DFT results

Within MS1, Gd2Mo3O12 (P-421m) is found to have a largest atomic spin magnetic moment of 6.817 μB.
A palladium-on-ruthenium substitution in RuIrCo (I4mm, no. 107) (1 in 9) was studied in HSE06, where its largest atomic spin magnetic moment equals 2.272 μB.
The (10-10) surface of Rb2LiCrI6 (P-3m1) (20.5 Å film) was studied in TASK, where its largest atomic spin magnetic moment equals 3.530 μB.
Within HSE06, Ni2AsPO8 (Imm2) is found to have a largest atomic spin magnetic moment of 1.115 μB.
Within rVV10, orthorhombic CuGeO3 (Pmma) (remark: not the ground state) is found to have a largest atomic spin magnetic moment of 0.645 μB.
Within optB88-vdW, VMoO$_5$ (vanadyl molybdate) (P4/n, no. 85) is found to have a largest atomic spin magnetic moment of 0.856 μB. Experiment gives VMoO5 (P4/n) an ordered moment of 0.41 μB (for V, 2 K, neutron powder diffraction).
LaCrSe$_3$ (Pnma, no. 62) was studied in HSE06, where its largest atomic spin magnetic moment equals 3.091 μB.
Within PBEsol, a (11$\bar{2}$0) slab of KCrO$_2$ (potassium chromite) (P6$_3$/mmc, no. 194) (6.1 Å film) (remark: not the ground state) is found to have a largest atomic spin magnetic moment of 2.478 μB.
FeF3 (I41/amd) was studied in r2SCAN+rVV10, where its largest atomic spin magnetic moment equals 4.150 μB. Measurements on FeF3 (Fd-3m) find an ordered moment of 3.32 μB (for Fe, by neutron scattering).
Within PBEsol, the (100) surface of PrZnSbO (P4/nmm) (8.2 Å film) is found to have a largest atomic spin magnetic moment of 1.913 μB.
Within PBEsol+SOC, the SrRhF$_6$(11$\bar{2}$0) surface (R$\bar{3}$m, no. 166) (3.6 Å film) is found to have a largest atomic spin magnetic moment of 0.550 μB and a max. abs. orbital moment on a single atom of 0.326 μB.
A selenium-on-phosphorus substitution in KMoPO$_5$Cl (P4/nmm, no. 129) (1 in 4) was studied in PBEsol (remark: doubtful: the result may have an error that comes from the set-up or the analysis), where its largest atomic spin magnetic moment equals 0.457 μB.
Within r²SCAN, TiMnO$_4$ (P2$_1$/c, no. 14) is found to have a largest atomic spin magnetic moment of 2.555 μB.
Within PBEsol+SOC, a sheet of MnPd2O6 (P-31m) (1 layer) is found to have a largest atomic spin magnetic moment of 2.714 μB and a max. abs. orbital moment on a single atom of 0.020 μB.
La3PuBr12 (P-6) was studied in r²SCAN, where its largest atomic spin magnetic moment equals 5.024 μB.
A (11$\bar{2}$0)-oriented slab of RuAgCu$_2$ (about 8 Å thick) was studied in MS1 (remark: doubtful), where its largest atomic spin magnetic moment equals 0.828 μB.